First-principles data

As measured, SiC (4H, P63mc) has an electron affinity of 3.2 eV. DFT-PBEsol predicts that SiC(10$\bar{1}$0) (P6$_{3}$/mmc, #194) (4.9-Å-thick slab) has an EA of 5.78 eV.
DFT-PBE predicts that Pb$_{2}$CGe (P6$_{3}$mc, #186) has a volume of 26.0 Å³ per atom.
vdW-DF-cx gives PdAgLi$_{2}$(110) (Fm$\bar{3}$m, #225) (8.4-Å-thick slab) (remark: doubtful) a DOS within ~0.2 eV of E$_{F}$ of 0.207 states/eV per atom.
DFT-PBEsol predicts that Ga$_{2}$NbSc(110) (P4/mmm, #123) (4.1-Å-thick slab) has a DOS within ~0.2 eV of E$_{F}$ of 0.839 states/eV per atom.
DFT-PBEsol gives Nb$_{2}$Ta$_{4}$C$_{2}$N (P1, #1) a computed VBM–CBM gap of 0.00 eV.
DFT-PBE gives the (111) surface of antifluorite Mg2Ge (Fm-3m) (7.4 Å film) a mean nearest-neighbour (NN) spacing of 2.738 angstrom, a slab thickness d between the centres of the outermost atoms of 5.164 angstrom and a minimum atomic pair distance r$_{min}$ of 2.698 angstrom.
DFT-PBE gives GaIn$_{2}$Sb$_{3}$(010) (Imm2, #44) (20.7-Å-thick slab) an EA of 4.34 eV.
PBE0@PBE predicts that ZnCd$_{2}$S$_{2}$Se(11$\bar{2}$0) (P3m1, #156) (4.1-Å-thick slab) has a computed smallest valence-to-conduction band gap at the same k-point of 3.861 eV.
DFT-PBEsol predicts that a substitutional F impurity at the O site (F$_{\mathrm{O}}$) in Pd$_{3}$CaO$_{4}$ (Pm$\bar{3}$n, #223) (sublattice concentration 1/16) has a substitution energy of 0.24 eV.
r2SCAN+D3(BJ) gives PtMoW$_{2}$Te$_{8}$ (Pm, #6) a volumetric mass density of 8.981 g/cm³, a mean nearest-neighbour (NN) spacing of 2.707 angstrom, a unit-cell edge length a of 6.301 angstrom, a b-axis lattice constant of 3.605 angstrom, a unit cell dimension c of 13.74 angstrom and a ∠(a, c) of the conventional cell of 95.70 degrees.
optB86b-vdW gives an ultrathin sheet of PtSSe (C2/m, #12) (layer count 1) a VBM depth below vacuum of 6.05 eV.
DFT-PBE predicts that InGaP2 (Cm) has a mean interatomic distance between gallium and its 4 nearest neighbouring atoms of 2.407 angstrom.
HSEsol gives InAlSc$_{3}$N$_{5}$ (Cm, #8) a computed maximum bandgap in the neighbourhood of the Fermi energy of 2.300 eV and a computed ε(lowest unoccupied) − ε(highest occupied) of 2.300 eV.
DFT-r2SCAN predicts that Ga$_{3}$As$_{2}$Sb(100) (I$\bar{4}$m2, #119) (10.3-Å-thick slab) has a VBM depth below vacuum of 4.85 eV.
revPBE+D3(BJ) gives an ultrathin sheet of Ga$_{2}$TeSe (R3m, #160) (layer count 2) (remark: doubtful) an EA of 3.69 eV.
DFT-HSE06 gives the (010) surface of In3GaAs2Sb2 (Cm) (6.6 Å film) an EA of 4.30 eV.
DFT (LDA) predicts that Zn2InGaAl2O8 (C2/m) has a conduction-band effective mass of 0.28 m_e.
DFT-PBE predicts that NiRu(11$\bar{2}$0) (R$\bar{3}$m, #166) (6.6-Å-thick slab) has a computed VBM–CBM gap of 0.00 eV.
DFT-PBE predicts that Ta$_{4}$N$_{5}$(001) (I4/m, #87) (6.4-Å-thick slab) has a work function of 2.84 eV.
PET-OMAD-S+D3(BJ) (machine-learned potential) predicts that Bi$_{2}$Sb$_{4}$Te$_{9}$ (C2/m, #12) has a G$_{VRH}$ of 19.81 GPa and a VRH Young's modulus of 51.87 GPa.
HSE06@PBE predicts that In$_{2}$AlGaO$_{6}$ (Pm, #6) has a computed VBM–CBM gap of 2.77 eV.
PET-OMat-S (machine-learned potential) predicts that WGeSi(110) (P4/mmm, #123) (9.2-Å-thick slab) has a surface energy γ of 1.71 J m-2.
When SrGe2 (P-3m1) is measured, a = 4.104, c = 5.165 Å (diffraction). DFT-PBE gives SrGe$_{2}$ (P$\bar{3}$m1, #164) a unit-cell edge length a of 4.169 angstrom and a unit cell dimension c of 5.179 angstrom.
rev-vdW-DF2 gives an ultrathin sheet of In$_{6}$Se$_{5}$S (Cm, #8) (layer count 2) a m$_{h}$* (harmonic average over directions) of 3.059 m_e.